| Compound | Symmetry | Method | Compression modulus [GPa] | experimental value |
|---|---|---|---|---|
| orthorhombic Cu1 P1 Rb2 | Cmcm, no. 63 | r2SCAN+rVV10 | 24 | - |
| monoclinic Hf1 Li3 O5 Sc1 | Cm, no. 8 | r2SCAN meta-GGA | 111 | - |
| cubic In7 Pd3 | Im-3m, no. 229 | r2SCAN meta-GGA | 86 | - |
| rhombohedral Ge1 Mg18 S6 Se13 | R-3, no. 148 | r2SCAN+rVV10 | 71 | - |
| hexagonal Ag1 La3 S7 Sn1 | P6_3, no. 173 | r2SCAN+rVV10 | 64 | - |
| Ga7Al7O18 | R32 | r2SCAN+rVV10 | 124 | - |
| tetragonal Li1 O4 Pt1 Rh1 | P4_122, no. 91 | r2SCAN meta-GGA | 122 | - |
| cubic Cr2 Mg1 O4 | Fd-3m, no. 227 | r2SCAN+U | 187 | bulk modulus = 189.6 GPa (with its pressure derivative fixed at 4, by X-ray diffraction, on a single crystal) |
| rhombohedral B1 O2 Tl1 | R-3c, no. 167 | r2SCAN+rVV10 | 40 | - |
| tetragonal Au4 Y1 | I4/m, no. 87 | r2SCAN meta-GGA | 124 | - |
| tetragonal Ge1 K1 Te2 | P-42_1c, no. 114 | DFT (PBEsol) | 8 | - |
| cubic Fe1 Mn1 Sb1 | F-43m, no. 216 | r2SCAN meta-GGA | 84 | - |